Simulation summary

compound; symmetry; system; theory; remark; computed E_gap [eV]; experiment
Bi₄ZnMgSr₂; I4̄m2, tetragonal; (100) surface plane, 6.8 Å thick film; HISS; -; 0.00; -
CaZrP; P4/nmm; (100) surface, 14.4 Å film; r2SCAN+SOC; -; 0.00; -
Mg4Pb4TeS3Se4; P1; -; r²SCAN; -; 1.09; -
Ti₂ScN₃; Immm, orthorhombic; (010) surface plane, 6.4 Å thick film; r²SCAN; -; 0.00; -
AlAg₅; Cmmm, orthorhombic; (010) surface plane, 12.1 Å thick film; HISS; -; 0.00; -
MgHg2ZnTe4; P-4m2; -; HSE; -; 1.12; -
Ti₂Te₃; C2/m, monoclinic; (100) surface plane, 12.0 Å thick film; HSE; doubtful; 0.43; -
ZnCaGe; P6₃/mmc, hexagonal; (112̄0) surface plane, 4.2 Å thick film; r2SCAN+rVV10; -; 0.00; -
Sr2Pt2In; C2/c; (010) surface, 8.9 Å film; HSE; -; 0.00; -
InAgBa₄; P4/mmm, tetragonal; (101) surface plane, 7.9 Å thick film; r2SCAN+SOC; -; 0.00; -
V₂Ti; -; slab model of the (110) surface, about 9 Å thick, with scandium in place of the outermost titanium; HSE; -; 0.00; -
VNb₂Ti; F4̄3m, cubic; (110) surface plane, 9.0 Å thick film; BEEF-vdW; -; 0.00; -
VWTaC3; P3m1; (11-20) surface, 7.6 Å film; HSE; -; 0.00; -
La2Ir; -; (10-10) film, about 11 Å thick, with Lu for the outermost La; LDA (VWN); -; 0.00; -
BeCd3S4; I-42m; -; EV93; -; 2.37; -
MoTe2; P-6m2; sheet, 1 layer; r2SCAN+rVV10; -; 1.17; MoTe2 (P63/mmc): optical gap = 1.15 eV (film, 2 layers, 2 K, photoluminescence)